DFT results

[DFT (PBEsol)] WTi2Ru5 [Fmm2] (remark: without LO-TO splitting): highest Γ-point phonon frequency = 301 cm^-1
[HSE06 hybrid DFT] Zr4CN3 [Pm-3m] (remark: without LO-TO splitting): highest Γ-point phonon frequency = 558 cm^-1
[r2SCAN meta-GGA] ZrO2 [P42/nmc] (remark: without LO-TO splitting): highest Γ-point phonon frequency = 648 cm^-1; vs observed: highest zone-centre phonon = 648 cm⁻¹ (tetragonal, powder, Raman spectroscopy)
[SOGGA] TiZn2Si [P4/mmm], +2% biaxial strain in the (001) plane, other dimensions held (remark: without LO-TO splitting): highest Γ-point phonon frequency = 318 cm^-1